Formula; Space group; System; Method; Remark; Result; lab value
hexagonal AsHf6Sb2 (10-10) surface; No. 189; 6.5 Å slab; DFT-r2SCAN; -; electronic density of states near the Fermi level (within about 0.2 eV) 0.797 states/eV per atom; -
TaNb3C2N2; P-6m2; (11-20) surface, 6.0 Å film; mBEEF; -; electronic density of states near the Fermi level (within about 0.2 eV) 0.530 states/eV per atom; -
tetragonal IrW; No. 123; -; PET-OMat-S (machine-learned potential); -; V/N 15.2 Å³/atom; IrW (Pmma): volume 14.78 Å³/atom (diffraction)
monoclinic GeO4Ti (110) surface; No. 12; 3.5 Å slab; DFT-HSE06; -; computed min. direct gap 4.768 eV; -
tetragonal Ag5Ti; No. 123; -; DFT (LDA); -; electronic density of states near the Fermi level (within about 0.4 eV) 0.658 states/eV per atom; -
AlBN2; Imm2; Zn substituting for B (site 1 of 3), 12.5% Zn; r2SCAN+D3(BJ); doubtful: the cells may differ in a second way, such as a distortion that only some of them made, so their differences needn't come from the stated change; "a 2.743 angstrom; unit-cell parameter c 4.676 angstrom; atomic volume change ΔΩ/Ω_0 4.993 %"; -
β-HgS; F-43m; Pd substituting for Hg, 1 in 16; MACE-MPA-0 (machine-learned potential); -; substitution energy E_sub 0.83 eV; -
Y2Zn2Al; -; (100) film, about 10 Å thick (on the ordered crystal's own axes), with Gd for the outermost Y; DFT-HSE06; -; magnetization M 1.10 μB/atom; -